Calculated properties

Ni2Cu (space group C2/c), (110) surface, 10.7 Å film by PBEsol → magnetization M 0.33 μB/atom
Ti2Ir3Pt3 (space group Pmmm, no. 47) by SOGGA → mean density of states in a window of roughly ±0.4 eV centred on EF 0.478 states/eV per atom
zinc tin trioxide (space group Pnc2, no. 30), neutral Sn on the Zn site (Sn_Zn), periodic cell with 40 atoms by r²SCAN → calculated largest energy gap near the Fermi level 1.277 eV, calculated ε(lowest unoccupied) − ε(highest occupied) 0.000 eV; vs measured: undoped ZnSnO3 (R-3): band gap = 3.7 eV (powder, optical absorption)
RbH4VO2F4 (space group C2/c, no. 15), neutral O vacancy (Vac_O), periodic cell with 24 atoms by HSE06 → calculated ε(lowest unoccupied) − ε(highest occupied) 3.220 eV, net magnetic moment of the simulation cell (spin only) 4 μB, maximum local spin moment 1.618 μB
Zr3TiMoC4 (space group Cm) by MACE-MPA-0 (machine-learned potential) → Hill shear modulus 129.6 GPa, VRH Young's modulus 321.1 GPa, highest Gamma-point phonon wavenumber of the calculated cell 680.5 cm⁻¹, ΔE_mix vs. I4/m Ti4MoC4 and I4/m Zr4MoC4 31.98 meV per atom, Poisson's ratio (Voigt–Reuss–Hill average) 0.239, longitudinal wave velocity of the polycrystalline aggregate 7.624 km s⁻¹
RuO2 (space group C2/m), (110) surface, 9.0 Å film by HSE06 → mean density of states in a window of roughly ±0.2 eV centred on EF 0.184 states/eV per atom
GeSi7C7Sn (space group Pmm2) by MS0 → mean density of states in a window of roughly ±0.4 eV centred on EF 0.078 states/eV per atom
strontium metavanadate (space group C2/c, no. 15) by HSE06 (remark: doubtful: it includes the strain energy of another functional's geometry) → ΔHf -2.72 eV per atom
Ba2HfSe4 (space group I4/mmm), (100) surface, 5.1 Å film by r²SCAN → calculated E_gap 2.02 eV
Nb2W2S3Se5 (space group Pm, no. 6), As substitutional on Se (As_Se) (site 1 of 5), 1 in every 10 substituted by rVV10 → mean density of states in a window of roughly ±0.4 eV centred on EF 0.510 states/eV per atom
Rh5NiS8 (space group I-4m2, no. 119), neutral S vacancy (V_S) (next to 4 Rh), periodic cell with 28 atoms by r²SCAN → average nearest-neighbor outward relaxation at the defect site 0.015 Å, largest displacement magnitude among host-lattice atoms 0.098 Å
Fe3Pt2Ni (space group P4/mmm, no. 123), (1 0 1) face, film 10.3 angstroms in thickness by PBEsol → magnetization M 1.67 μB/atom
BaPt2Zn4 (space group P4_2/mnm, no. 136) by PBEsol → mean density of states in a window of roughly ±0.4 eV centred on EF 0.293 states/eV per atom, Hill shear modulus 31.21 GPa, VRH Young's modulus 84.59 GPa, elastic stiffness coefficient c11 118.5 GPa, elastic stiffness coefficient c12 77.54 GPa, elastic stiffness coefficient c13 86.58 GPa
Sc3CoIn (space group P6_3/mmc, no. 194), Fe substitutional on Co (Fe_Co), 1 in every 6 substituted by r²SCAN → energy of substitution 0.93 eV
Ag2SnSbTe4 (space group P2/m, no. 10), neutral Sn on the Sb site (Sn_Sb), supercell size: 32 atoms, reference: pure elements by SOGGA (remark: doubtful: it includes the strain energy of another functional's geometry) → E_form -0.37 eV
LiScPb2O6 (space group R3, no. 146) by SevenNet-0 (machine-learned potential) → compression modulus 89 GPa